Simulation summary

FeNi2Se4 (space group #227) (at the lattice parameters of FeNi2S4) was studied in WC, where its near-Fermi-level density of states (DOS, window half-width ≈ 0.4 eV) equals 0.421 states/eV per atom.
Within PBEsol, WTiO4 (space group #119) (P = 5 GPa) is found to have a lattice parameter along the a axis of 3.882 angstrom, a lattice constant c of 8.381 angstrom, a density of 7.776 g/cc and a mean nearest-neighbour distance of 1.941 angstrom.
HfWTaC3 (space group P3m1) was studied in PET-OMAD-S (machine-learned potential), where its formation energy per atom equals -0.6 eV/atom.
Within MACE-MPA-0 (machine-learned potential), Ni5Au7AgIn3 (space group #38) (remark: without LO-TO splitting) is found to have an ω_max(Γ) of 195 cm⁻¹.
Within PBEsol, BeZnS2 (space group P3m1) is found to have a bulk modulus of 85 GPa.
CsCl-type CaHg (space group Pm-3m) was studied in PBEsol, where its near-Fermi-level density of states (DOS, window half-width ≈ 0.2 eV) equals 0.558 states/eV per atom, its Fermi velocity averaged over the Fermi surface equals 7.893 10⁵ m/s and its melting point equals 1194 K. In experiments on CaHg (Pm-3m), the melting point is 1234 K (polycrystal, thermal analysis).
Li2BC2 (space group I4/mmm) was studied in PET-MAD-S 1.6 (machine-learned potential) (remark: without LO-TO splitting), where its ω_max(Γ) equals 1569 cm⁻¹.
Within PBEsol, MnAl2Te4 (space group #42) (-1.6% equibiaxial strain in (001)) is found to have a lattice parameter along the a axis of 8.180 angstrom, a b of 8.205 angstrom, a lattice constant c of 12.38 angstrom, a density of 4.950 g/cc, a mean nearest-neighbour distance of 2.634 angstrom and a min. Te–1NN distance of 2.629 angstrom.
Within LDA, ordered W0.25Mo0.75C (space group #194) is found to have a near-Fermi-level density of states (DOS, window half-width ≈ 0.4 eV) of 0.329 states/eV per atom.
Within LDA, Zr2Nb3N5 (space group #187) is found to have an average volume per atom of 11 Å^3/atom.
Pd3NiSi8 (space group #65) (at the lattice parameters of Co3NiSi8) was studied in PW91, where its calculated bandgap energy equals 0.0 eV.
gallium arsenide was studied in GW (G₀W₀@PBE), where its calculated Eg (direct) equals 0.981 eV. When it is measured, the band gap is 1.4 eV (zincblende).
GaAlO3 (space group #167) was studied in LDA, where its calculated bandgap energy equals 2.8 eV. In experiments on GaAlO3 (alloy, R-3c), the band gap is 6.45 eV (film, XPS energy-loss onset).
osmium monosilicide (space group #221) was studied in PBEsol, where its formation energy per atom equals -0.4 eV/atom. In the lab, OsSi (P213) shows a formation enthalpy of -65.2 kJ/mol (298 K).
Within PBEsol, Fe7Co5Ni2 (space group #10) is found to have a near-Fermi-level density of states (DOS, window half-width ≈ 0.4 eV) of 0.892 states/eV per atom, a spin polarisation of the electronic states near the Fermi level of -63.74 % and a largest local magnetic moment (spin contribution) of 2.682 Bohr magnetons.
Within PBEsol, ordered InTe0.6S0.4 (space group #139) is found to have a formation energy per atom of -0.3 eV/atom.